* orthorhombic Ti2CN in Pmma, No. 51: r²SCAN volume 9.8 Å³ per atom
* orthorhombic AlIn3N3As in Pmm2, No. 25: HSE06 calculated energy band gap 0.00 eV
* RbVI3 in P63/mmc: PBEsol+SOC (remark: not the ground state) largest local magnetic moment (spin contribution) 2.615 μ_B, maximum magnitude of the site-projected orbital moment 0.031 μ_B [expt.: ordered moment = 1.4 μB (for V, extrapolated to 0 K)]
* In4PSb3 in Amm2: HSE06 calculated energy band gap 0.00 eV
* monoclinic LaTe2 in C2/m, No. 12: GGA-PBEsol calculated energy band gap 0.46 eV
* orthorhombic GaCl in Cmcm, No. 63: PET-OMat-S+D3(BJ) (machine-learned potential) (remark: doubtful: it relaxed to a cell whose proportions differ from the given one's by over 8%) lowest optical-branch frequency at the BZ center (negative for an imaginary mode) 61.90 cm⁻¹
* tetragonal MnRb2I5Br in I4mm, No. 107: MS-PBEl magnetic moment 0.33 Bohr magnetons per atom
* TiPtCu in P4/nmm: r²SCAN+SOC volume 14.5 Å³ per atom
* monoclinic ordered Zr0.5Ti0.5Te2 in C2/m, No. 12, at 3 GPa: r²SCAN+D3(BJ) (remark: without LO-TO splitting) highest Γ-point phonon frequency 267 cm⁻¹
* hexagonal ordered Ga0.5Al0.5S in P-6m2, No. 187: PET-OMAD-S+D3(BJ) (machine-learned potential) volume 20.3 Å³ per atom
* tetragonal ordered ZnSn0.5Ge0.5P2 in I-4, No. 82: HSE06 volume 21.4 Å³ per atom
* rhombohedral HfSrO3 in R-3c, No. 167: DD-RSH-CAM calculated energy band gap 7.09 eV [expt.: HfSrO3 (cubic perovskite, Pm-3m): band gap = 6.1 eV]
* wolframite-type TaScO4 in P2/c, No. 13, -3% uniaxial strain along [010]: LDA ΔE vs. the undeformed cell 5.604 meV per atom, stress along the uniaxial loading direction (positive for tension) -4.917 GPa
* trigonal BiMgRbBr6 in P312, No. 149: HSE06 density 3.824 g/cc, ⟨dNN⟩ 2.803 angstrom, a 7.217 angstrom, lattice parameter c 7.683 angstrom, mean distance d_avg of the 6 nearest atoms from the Rb site 3.500 angstrom
* Sr3Ga2SnGe in Imm2: HSE06 calculated energy band gap 0.00 eV
* tetragonal InCuZnMgS4 in I-4, No. 82, +2.25% shear strain between [001] and [110]: revPBE0 calculated smallest valence-to-conduction band gap at the same k-point 2.974 eV
* cubic Zr2Al2O7 in Fd-3m, No. 227: MACE-MPA-0 (machine-learned potential) formation energy per atom -2.62 eV atom⁻¹
* tetragonal ordered Mg0.5Zn0.5O in I4_1/amd, No. 141, -2.25% biaxial strain in the (001) plane: DSH calculated energy band gap 4.85 eV [expt.: Mg0.5Zn0.5O (alloy, P63mc): band gap = 4.5 eV (film)]
* orthorhombic Zn4SnTe5 in Imm2, No. 44: r²SCAN hole effective mass (harmonic mean over directions) 0.577 m_e
* monoclinic CuAu2FrSe2 in C2/m, No. 12, -1% uniaxial strain along [010]: r²SCAN distance from francium to the furthest atom in its first coordination sphere 4.591 angstrom
* trigonal HfSSe in P-3m1, No. 164: r²SCAN+rVV10 formation energy per atom -1.71 eV atom⁻¹
* orthorhombic Ca2SiSe4 in Ama2, No. 40: GGA-PBEsol hole effective mass (harmonic mean over directions) 1.072 m_e, Voigt–Reuss–Hill shear modulus 17.62 GPa, Hill-averaged Young's modulus 45.41 GPa, frequency of the highest optical mode at Γ in the computed cell 425.7 cm⁻¹, ν (Hill average) 0.288, speed of sound (longitudinal, polycrystalline) 3.844 km/s
* monoclinic Mo2WHfSe8 in C2, No. 5: r²SCAN+rVV10 volume 21.7 Å³ per atom
* Nb6Cr in C2/m: HSE06 calculated energy band gap 0.00 eV